DFT results

1. O6PbSnTiZr in Imm2, #44, +1.2% biaxial strain in the (001) plane: r²SCAN lattice constant a 5.686 Å, lattice constant b 5.746 Å, lattice constant c 8.375 Å, density 6.809 g/cm³, mean distance to the nearest neighbour 2.036 Å, shortest distance from O to its first shell of neighbours 1.793 Å
2. wurtzite CdO, +1% biaxial strain in the (0001) plane: GGA-PBEsol lattice constant a 3.674 Å, lattice constant c 5.577 Å, density 6.542 g/cm³, mean distance to the nearest neighbour 2.194 Å, shortest distance from Cd to its first shell of neighbours 2.194 Å, longest distance from Cd to its first shell of neighbours 2.227 Å; vs observed: unstrained CdO (cubic, Fm-3m): density 8150 kg/m³ (298 K)
3. AsO7SbSi in P6_3, #173, at 20 GPa: GGA-PBE lattice constant a 4.710 Å, density 4.868 g/cm³, mean distance to the nearest neighbour 1.725 Å, shortest distance from Si to its first shell of neighbours 1.729 Å, longest distance from Si to its first shell of neighbours 1.788 Å, change in volume -20.14 %
4. γ-O3W: GGA-PBEsol lattice constant a 7.615 Å, lattice constant b 7.499 Å, lattice constant c 7.699 Å, density 7.005 g/cm³, mean distance to the nearest neighbour 1.809 Å, β of the conventional cell 90.40 °; vs observed: a = 7.297, b = 7.528, c = 7.68 Å (monoclinic, powder, P21/n setting, XRD Rietveld refinement, on the paper's own axes), density 7.16 g/cm³ (crystalline, approximate)
5. MgZnO2 in Cm, +2.4% uniaxial strain along [010]: r²SCAN lattice constant a 10.69 Å, lattice constant b 3.310 Å, lattice constant c 8.866 Å, density 4.249 g/cm³, mean distance to the nearest neighbour 1.970 Å, shortest distance from Zn to its first shell of neighbours 1.979 Å
6. Co2Mn in P-3m1, #164: DFT-LDA lattice constant a 2.393 Å, lattice constant c 5.882 Å, density 9.833 g/cm³, mean distance to the nearest neighbour 2.380 Å, shortest distance from Mn to its first shell of neighbours 2.380 Å, longest distance from Mn to its first shell of neighbours 2.393 Å
7. AsSbSr3 in Pm-3m, #221, at 1.5 GPa: GGA-PBEsol lattice constant a 5.673 Å, density 4.179 g/cm³, mean distance to the nearest neighbour 3.072 Å, shortest distance from Sb to its first shell of neighbours 4.012 Å, longest distance from Sb to its first shell of neighbours 4.012 Å, change in volume -4.251 %
8. alpha-quartz O2Si, +1% uniaxial strain along [0001]: GGA-PBEsol lattice constant a 4.953 Å, lattice constant c 5.507 Å, density 2.558 g/cm³, mean distance to the nearest neighbour 1.621 Å, shortest distance from Si to its first shell of neighbours 1.621 Å, longest distance from Si to its first shell of neighbours 1.625 Å; vs observed: unstrained O2Si (α-quartz (low quartz), P3121): density 2.65 g/cm³; unstrained O2Si (α-quartz, P3121): a = 4.913, c = 5.405 Å
9. MgCdZnO3 in P21: r²SCAN lattice constant a 3.365 Å, lattice constant b 5.185 Å, lattice constant c 9.162 Å, density 5.285 g/cm³, mean distance to the nearest neighbour 2.007 Å, β of the conventional cell 100.6 °
10. Mn2Ni5Pt in Cmmm, #65, -1% uniaxial strain along [100]: GGA-PBEsol lattice constant a 7.092 Å, lattice constant b 7.218 Å, lattice constant c 3.573 Å, density 10.87 g/cm³, mean distance to the nearest neighbour 2.481 Å, shortest distance from Ni to its first shell of neighbours 2.453 Å
11. MnFe2Ni9 in P-3m1, +3% uniaxial strain along [11-20]: GGA-PBEsol lattice constant a 4.937 Å, lattice constant c 6.025 Å, density 8.892 g/cm³, mean distance to the nearest neighbour 2.459 Å, shortest distance from Ni to its first shell of neighbours 2.456 Å, longest distance from Ni to its first shell of neighbours 2.566 Å
12. B1 HfN, +2.4% biaxial strain in the (111) plane: GGA-PBEsol lattice constant a 4.548 Å, density 13.61 g/cm³, mean distance to the nearest neighbour 2.274 Å, shortest distance from N to its first shell of neighbours 2.274 Å, longest distance from N to its first shell of neighbours 2.274 Å, strain normal to the (111) plane -2.158 %; vs observed: unstrained HfN (Fm-3m): density 13.8 g/cm³; unstrained HfN (fcc, Fm-3m): a = 4.52 Å
13. ordered Mo0.5W0.5Te2 in P-3m1, #164: rev-vdW-DF2 lattice constant a 3.535 Å, lattice constant c 28.17 Å, density 8.608 g/cm³, mean distance to the nearest neighbour 2.734 Å
14. LiMn2BiO4 in P4/nmm: PBE+U lattice constant a 7.133 Å, lattice constant c 4.644 Å
15. BiTaSe4 in P-6m2: PBE+D3(BJ) lattice constant a 3.556 Å, lattice constant c 13.20 Å, density 8.107 g/cm³, mean distance to the nearest neighbour 2.751 Å, shortest distance from Bi to its first shell of neighbours 2.875 Å, longest distance from Bi to its first shell of neighbours 2.875 Å
16. rutile F2Zn, +2.4% biaxial strain in the (001) plane: GGA-PBE lattice constant a 4.918 Å, lattice constant c 3.122 Å, density 4.546 g/cm³, mean distance to the nearest neighbour 2.065 Å, shortest distance from F to its first shell of neighbours 2.065 Å, longest distance from F to its first shell of neighbours 2.126 Å; vs observed: unstrained F2Zn (rutile, P42/mnm): a = 4.72, c = 3.14 Å, density 4.95 g/cm³ (296 K, X-ray density)
17. LuNbS6, sheet, +3% uniaxial strain in its plane, at right angles to a shortest lattice vector: GGA-PBEsol lattice constant a 3.428 Å, lattice constant b 5.195 Å, mean distance to the nearest neighbour 2.305 Å, height between the outermost atoms 6.073 Å, shortest distance from Nb to its first shell of neighbours 2.484 Å, longest distance from Nb to its first shell of neighbours 2.696 Å
18. AlLaRu in Imma, #74, +2.25% biaxial strain in the (001) plane: GGA-PBE lattice constant a 6.009 Å, lattice constant b 6.042 Å, lattice constant c 6.830 Å, density 7.150 g/cm³, mean distance to the nearest neighbour 2.741 Å, shortest distance from La to its first shell of neighbours 2.763 Å
19. WC-type NV in P-6m2, #187: GGA-PBEsol lattice constant a 2.719 Å, lattice constant c 2.631 Å, density 6.400 g/cm³, mean distance to the nearest neighbour 2.048 Å; vs observed: NV (face-centred cubic, Fm-3m): density 6.13 g/cm³
20. HfS3SeZr in P3m1, #156, +2% uniaxial strain along [0001]: PBE+D3(BJ) lattice constant a 3.638 Å, lattice constant c 11.88 Å, density 5.422 g/cm³, mean distance to the nearest neighbour 2.568 Å, shortest distance from S to its first shell of neighbours 2.543 Å, longest distance from S to its first shell of neighbours 2.547 Å
21. InN2Y in R-3m, #166: GGA-PBEsol lattice constant a 3.407 Å, lattice constant c 15.96 Å, density 7.193 g/cm³, mean distance to the nearest neighbour 2.373 Å
22. CoCu2Ti in Pmmm, #47: GGA-PBE lattice constant a 2.592 Å, lattice constant b 3.941 Å, lattice constant c 4.898 Å, density 7.762 g/cm³, mean distance to the nearest neighbour 2.403 Å, shortest distance from Co to its first shell of neighbours 2.449 Å
23. BiTe3Y in R3m, #160: PBE+D3(BJ) lattice constant a 4.323 Å, lattice constant c 30.73 Å, density 6.817 g/cm³, mean distance to the nearest neighbour 3.036 Å, shortest distance from Te to its first shell of neighbours 2.995 Å, longest distance from Te to its first shell of neighbours 3.323 Å; vs observed: BiTe3Y (Bi2Te2S type, R-3m): density 6.7 g/cm³ (X-ray density)
24. Cl4Cs6O in R-3c, #167: GGA-PBE lattice constant a 13.58 Å, lattice constant c 16.95 Å, density 3.516 g/cm³, mean distance to the nearest neighbour 3.135 Å; vs observed: a = 13.247, c = 16.58 Å (diffraction)